* tetragonal strontium stannate, (100) plane strained biaxially by +1.5%: rigid-ion Morse (force field) volume 13.6 Å³ per atom; vs measured: unstrained SrSnO3 (Pnma): volume = 13.13 Å³/atom (diffraction)
* Ge4C (space group I-4m2): PBEsol volume 17.9 Å³ per atom
* ScAlO3 (scandium aluminate) (space group R32), P = 4 GPa: MACE-MPA-0 (machine-learned potential) volume 10.1 Å³ per atom; vs measured: ScAlO3 (Pnma) at ambient pressure: volume = 9.30 Å³/atom (293 K, diffraction)
* InGa2AlAs4 (space group Cm): LDA volume 23.8 Å³ per atom
* HfS2 (hafnium disulfide) (space group P63/mmc): vdW-DF-C09 volume 21.1 Å³ per atom
* GaNbO4 (gallium niobate) (space group C2/m): PBEsol volume 12.4 Å³ per atom; vs measured: GaNbO4 (C2): volume = 12.59 Å³/atom (diffraction)
* GeMg2O6Ti (space group R3), (10-10) plane strained biaxially by -0.8%: rigid-ion Morse (force field) volume 10.1 Å³ per atom
* HfN2Zr (space group P4/mmm): MACE-MPA-0 (machine-learned potential) volume 11.9 Å³ per atom
* Co4MoTi (space group F-43m): MACE-MPA-0 (machine-learned potential) volume 12.3 Å³ per atom
* wurtzite indium antimonide, optimized starting from the Cmc2_1 phase: vdW-DF-C09 volume 35.3 Å³ per atom; vs measured: InSb (F-43m): volume = 33.85 Å³/atom (diffraction)
* C2SiW (space group P3m1), P = 8 GPa: PBEsol volume 11.1 Å³ per atom
* Br3Cl3Rb2Te (space group R3m), under uniaxial strain of +3% in the [11-20] direction: PBEsol volume 32.5 Å³ per atom